Calculated properties

Task: estimate the HISS+SOC result for tetragonal Ta2Ni in P4/nmm.
Answer: computed bandgap 0.00 eV
In experiments on Ta2Ni (C16, I4/mcm), the band gap is 0 eV (a metal, no gap).

Q: What does r²SCAN give for Ba2Ga4TeSe7 in Pm?
A: The formation energy from the elements is -1.24 eV atom⁻¹.

Q: What does r²SCAN give for orthorhombic PbHfO3 in Ima2?
A: The volume is 15.2 A^3/atom.
Experimentally, PbHfO3 (Pbam) has a volume of 13.97 Å³/atom (diffraction).

Q: What does r2SCAN+rVV10 give for VNiSi in C2/m (on the lattice of TaNiSi)?
A: The near-Fermi-level density of states (DOS, window half-width ≈ 0.2 eV) is 0.781 states/eV per atom.

Task: estimate the r²SCAN result for ZrTiGe2O8 in Immm.
Answer: formation energy from the elements -2.60 eV atom⁻¹

Q: What does PET-OMat-S (machine-learned potential) give for orthorhombic SrAgAsO4 in Cmcm?
A: The volume is 15.8 A^3/atom.

Task: estimate the SCAN result for Li2SrI4 in C2/m.
Answer: computed minimum direct band gap 4.685 eV

Q: What does PBEsol+DMFT give for LiMn3S4F2 in P-3m1?
A: The computed bandgap is 0.00 eV.

Task: estimate the BLYP result for rock-salt CdS in Fm-3m.
Answer: volume 22.1 A^3/atom
Experiment gives CdS (F-43m) a volume of 24.81 Å³/atom (diffraction).

Q: What does MACE-MPA-0+D3(BJ) (machine-learned potential) give for monoclinic ordered Cd0.75Zn0.25S0.75Te0.25 in Pm ((010) plane strained biaxially by -1%)?
A: The total energy per atom referenced to zero strain is 1.102 meV/atom and the average of the two in-plane principal stresses (tension taken as positive) is -0.679 GPa.

Q: What does HSEsol give for Al2NP in R3m (-1.5% biaxial strain in the (0001) plane)?
A: The total energy per atom referenced to zero strain is 5.785 meV/atom and the average of the two in-plane principal stresses (tension taken as positive) is -4.072 GPa.

Q: What does r²SCAN give for rhombohedral BaSnF6 in R-3m?
A: The computed bandgap is 6.11 eV.